HSE06 gives AsBi₂SbY₄ [Cmmm] a calculated electronic band gap of 0.00 eV.

HSE06 predicts that Br₄Cu₂KLi [I222] (uniaxial strain ε = -0.5% along [010]) has a length of lattice vector a of 6.827 angstrom, a b-axis lattice constant of 8.011 angstrom, a c lattice constant of 8.593 angstrom, a volumetric mass density of 3.482 g/cm3, an average nearest-neighbor distance of 2.470 angstrom and a minimum first-shell coordination distance d_min of Cu of 2.283 angstrom.

HSEsol gives CuGa₃P₂Se₂ [P4̄m2] (using the CuAl₃P₂Se₂ cell parameters) a calculated electronic band gap of 1.51 eV.

PET-MAD-S 1.6 (machine-learned potential) gives ZrVWSi6 [Fmm2] a V/N of 14.0 Å³/atom.

SCAN gives N₃Y₂Zr [I4/mmm] a near-Fermi-level density of states (DOS, window half-width ≈ 0.2 eV) of 0.180 states/eV per atom.

PBEsol gives Ge₂PdRuSr [I4̄m2] (remark: without LO-TO splitting) a top zone-centre optical mode of 253 cm⁻¹.

PBEsol gives Ca₄MgTe₅ [Immm] ((001) in-plane biaxial strain of -1%) (remark: without LO-TO splitting) a top zone-centre optical mode of 215 cm⁻¹.

PET-OMat-S (machine-learned potential) gives MgRuSn [Pmmm] a G_VRH of 52.08 GPa, a modulus of elasticity (Hill average) of 131.3 GPa, a Voigt-Reuss-Hill Poisson ratio ν_VRH of 0.260, a polycrystalline P-wave velocity of 4.971 km/s, a transverse acoustic velocity vT in polycrystalline form of 2.830 km/s and a ΘD (elastic) of 340.7 K.

PBEsol predicts that BeO [P6₃/m] has a lowest q = 0 optical phonon frequency ν_opt (minus sign if imaginary) of 238.1 cm⁻¹, an average lattice thermal conductivity at 300 K of 87.76 W/(m K), a lattice contribution to the thermal conductivity normal to the c axis at 300 K of 58.89 W/(m K), a c-axis phonon thermal conductivity κph at T = 300 K of 145.5 W/(m K) and an average lattice thermal conductivity of the isotopically pure crystal at 300 K of 88.03 W/(m K). Experiment gives BeO (P63mc) a thermal conductivity of 370 W/(m K) (300 K). Experiment gives BeO (bromellite, P63mc) a thermal conductivity of 370 W/(m K) (in the basal plane). Experiment gives BeO (wurtzite, P63mc) a thermal conductivity of 260 W/(m K).

PBEsol gives cubic Mn₂RuSn [F4̄3m] ((111) in-plane biaxial strain of -0.5%) (remark: doubtful) a lowest q = 0 optical phonon frequency ν_opt (minus sign if imaginary) of 204.4 cm⁻¹.

r2SCAN predicts that CaO₄Rb₂Sn [P2/m] has a calculated electronic band gap of 2.60 eV.

SevenNet-0 (machine-learned potential) predicts that SSc₃Se [P2/m] (using the In₃SeS cell parameters) has a lowest q = 0 optical phonon frequency ν_opt (minus sign if imaginary) of 52.80 cm⁻¹.

PBEsol predicts that Cu₃HfMnZn [R3m] (remark: not the ground state) has a net magnetization of 0.44 μB per atom.

PET-MAD-S 1.6+D3(BJ) (machine-learned potential) predicts that stibnite (S₃Sb₂) (uniaxial strain ε = +2% along [001]) has a lowest q = 0 optical phonon frequency ν_opt (minus sign if imaginary) of 27.03 cm⁻¹.

r2SCAN predicts that InMgNiPd [F4̄3m] has a V/N of 15.6 Å³/atom.

PBEsol gives AsIrSe [P2₁3] a V/N of 17.4 Å³/atom.